Computed values

PBEsol gives ZrMoN2 (R-3m, No. 166) (with the lattice vectors of ZrTiN2) a density of electronic states g(E) within roughly 0.2 eV on either side of the Fermi level of 0.496 states/eV per atom and an average electron speed at the Fermi level of 5.324 10⁵ m/s.
r2SCAN predicts that VFe2Sn (Fm-3m, No. 225) (remark: not the ground state; doubtful) has a density of electronic states g(E) within roughly 0.2 eV on either side of the Fermi level of 0.839 states/eV per atom, an average electron speed at the Fermi level of 2.549 10⁵ m/s, a DOS spin polarization near E_F of -57.54 %, a Hill-averaged shear modulus G_H of 19.82 GPa, a modulus of elasticity (Hill average) of 56.66 GPa and a c11 of 135.6 GPa.
PBE predicts that TaNbAsP (Imm2, No. 44) ((001) biaxial strain, ε = +1.5%) (remark: doubtful: the average over energy may be far from the value at the Fermi level itself, and can even change the other way) has a density of electronic states g(E) within roughly 0.2 eV on either side of the Fermi level of 0.174 states/eV per atom.
PBEsol gives Sr2AlBiO6 (P4/mmm, No. 123) (remark: doubtful) a density of electronic states g(E) within roughly 0.2 eV on either side of the Fermi level of 0.080 states/eV per atom.
r2SCAN+rVV10 predicts that La2AsO2 (I4/mmm, No. 139) has a density of electronic states g(E) within roughly 0.2 eV on either side of the Fermi level of 0.220 states/eV per atom.
LDA predicts that Pt2NiZn (C2/m, No. 12) has a density of electronic states g(E) within roughly 0.2 eV on either side of the Fermi level of 0.901 states/eV per atom, an average electron speed at the Fermi level of 3.502 10⁵ m/s, a Hill-averaged shear modulus G_H of 91.09 GPa, a modulus of elasticity (Hill average) of 244.4 GPa, a Poisson's ratio from the Hill-averaged bulk and shear moduli of 0.342 and an aggregate compressional wave velocity V_P of 4.833 km/s.
PBEsol predicts that TaWGeSi3 (Amm2, No. 38) has a density of electronic states g(E) within roughly 0.2 eV on either side of the Fermi level of 0.245 states/eV per atom.
PBE predicts that gray tin (elemental tin) (under 3 GPa pressure) has a density of electronic states g(E) within roughly 0.2 eV on either side of the Fermi level of 0.055 states/eV per atom, a Hill-averaged shear modulus G_H of 20.52 GPa, a modulus of elasticity (Hill average) of 54.15 GPa, a c11 of 69.29 GPa, a c12 of 40.43 GPa and a c44 of 25.97 GPa. Measurements on Sn (Fd-3m) at ambient pressure find a C12 of 33 GPa (inelastic neutron scattering data) and a C44 of 32 GPa (inelastic neutron scattering data). Measurements on Sn (cubic, Fd-3m) at ambient pressure find a C11 of 69 GPa (single crystal). Measurements on Sn (β, I41/amd) at ambient pressure find a shear modulus of 18.4 GPa (293 K) and a Young's modulus of 54 GPa.
PBE gives C15 LaNi2 (Fd-3m, No. 227) a density of electronic states g(E) within roughly 0.2 eV on either side of the Fermi level of 0.581 states/eV per atom.
r2SCAN gives ZrTi3Si2Ge2 (Pm, No. 6) a density of electronic states g(E) within roughly 0.2 eV on either side of the Fermi level of 0.289 states/eV per atom.
r2SCAN predicts that SrCuO2 (P4/mmm, No. 123) (with the lattice vectors of CaCuO2) has a density of electronic states g(E) within roughly 0.2 eV on either side of the Fermi level of 0.167 states/eV per atom and an average electron speed at the Fermi level of 7.013 10⁵ m/s.
PBE gives ordered PdSi0.25Ge0.75 (Pm, No. 6) (with the lattice vectors of Ni4SiGe3) a density of electronic states g(E) within roughly 0.2 eV on either side of the Fermi level of 0.220 states/eV per atom.
PBE+U gives Heusler TmAu2In (Fm-3m, No. 225) a density of electronic states g(E) within roughly 0.2 eV on either side of the Fermi level of 0.421 states/eV per atom, an average electron speed at the Fermi level of 8.889 10⁵ m/s, a DOS spin polarization near E_F of -3.56 % and a maximum local spin moment of 1.035 Bohr magnetons.
r2SCAN predicts that Ba2FeVO6 (Pmm2, No. 25) has a density of electronic states g(E) within roughly 0.2 eV on either side of the Fermi level of 0.178 states/eV per atom, a DOS spin polarization near E_F of -25.68 % and a maximum local spin moment of 3.580 Bohr magnetons.
r2SCAN+D4 gives CuC2N2S2 (P-1, No. 2) a density of electronic states g(E) within roughly 0.2 eV on either side of the Fermi level of 0.225 states/eV per atom.
LDA gives CoNi3Ge2Si2 (Pm, No. 6) a density of electronic states g(E) within roughly 0.2 eV on either side of the Fermi level of 0.290 states/eV per atom.
PBE gives Cr3Si-type Ti3Pt (+3% axial strain in the [111] direction) a density of electronic states g(E) within roughly 0.2 eV on either side of the Fermi level of 1.242 states/eV per atom, a strain energy E_s of 6.057 meV atom⁻¹ and a uniaxial normal stress (compression negative) of 4.310 GPa.
rev-vdW-DF2 gives HfTe2 (P-3m1) a density of electronic states g(E) within roughly 0.2 eV on either side of the Fermi level of 0.278 states/eV per atom and an average electron speed at the Fermi level of 4.637 10⁵ m/s.
LAK predicts that WMoN (P2/m, No. 10) (sheared by +4.5% between the [010] and [100] axes) has a density of electronic states g(E) within roughly 0.2 eV on either side of the Fermi level of 0.532 states/eV per atom.
PBEsol predicts that NiAl2 (Immm, No. 71) has a density of electronic states g(E) within roughly 0.2 eV on either side of the Fermi level of 0.269 states/eV per atom and an average electron speed at the Fermi level of 7.738 10⁵ m/s.
r2SCAN gives Ti3Se4 (C2/m, No. 12) (sheared by +1.5% between the [001] and [010] axes) a density of electronic states g(E) within roughly 0.2 eV on either side of the Fermi level of 0.568 states/eV per atom, a DOS spin polarization near E_F of 46.24 %, a maximum local spin moment of 1.177 Bohr magnetons, a strain energy E_s of 0.614 meV atom⁻¹ and a shear stress of 0.658 GPa.
PBEsol gives Fe7Mo (P-6m2, No. 187) (under 4 GPa pressure) a density of electronic states g(E) within roughly 0.2 eV on either side of the Fermi level of 1.150 states/eV per atom.
LDA predicts that Ag (Fm-3m) has a density of electronic states g(E) within roughly 0.2 eV on either side of the Fermi level of 0.251 states/eV per atom, an average electron speed at the Fermi level of 14.71 10⁵ m/s, a Hill-averaged shear modulus G_H of 44.26 GPa, a modulus of elasticity (Hill average) of 121.1 GPa, a c11 of 177.8 GPa and a c12 of 139.8 GPa. When it is measured, the shear modulus is 30.3 GPa (fcc), the Young's modulus is 79 GPa (polycrystal, 291 K, worked, static or longitudinal vibrations), the C11 is 124 GPa (single crystal, 300 K) and the C12 is 90 GPa (fcc, single crystal).
SCAN predicts that Ru2PdIrSi2 (P-6m2) has a density of electronic states g(E) within roughly 0.2 eV on either side of the Fermi level of 0.772 states/eV per atom.
PBE+U predicts that SrFeNO2 (P4/mmm, No. 123) has a density of electronic states g(E) within roughly 0.2 eV on either side of the Fermi level of 0.379 states/eV per atom, a DOS spin polarization near E_F of 92.75 % and a maximum local spin moment of 3.439 Bohr magnetons.
LDA gives BeZn2Se3 (Immm, No. 71) (remark: doubtful) a density of electronic states g(E) within roughly 0.2 eV on either side of the Fermi level of 0.170 states/eV per atom.
LDA (VWN) gives ordered Hf0.25Zr0.75N (C2/m, No. 12) a density of electronic states g(E) within roughly 0.2 eV on either side of the Fermi level of 0.313 states/eV per atom.
r2SCAN+D4 predicts that eta2-AlCu (C2/m, No. 12) ((001) biaxial strain, ε = +2%) has a density of electronic states g(E) within roughly 0.2 eV on either side of the Fermi level of 0.194 states/eV per atom.
PBEsol predicts that CeMoSi (P4/nmm) has a density of electronic states g(E) within roughly 0.2 eV on either side of the Fermi level of 2.272 states/eV per atom.
LDA gives Li2OsFeN6 (R-3, No. 148) (under 8 GPa pressure) a density of electronic states g(E) within roughly 0.2 eV on either side of the Fermi level of 0.628 states/eV per atom and a maximum local spin moment of 0.003 Bohr magnetons.
PBE+D3 gives Li2Sn2C3 (R3m) (+0.8% biaxial strain in the (0001) plane) a density of electronic states g(E) within roughly 0.2 eV on either side of the Fermi level of 0.338 states/eV per atom.
RPBE gives MoIr (R-3m) a density of electronic states g(E) within roughly 0.2 eV on either side of the Fermi level of 0.844 states/eV per atom, an average electron speed at the Fermi level of 6.089 10⁵ m/s and a relative energy vs. the P-3m1 polymorph of -214.6 meV atom⁻¹.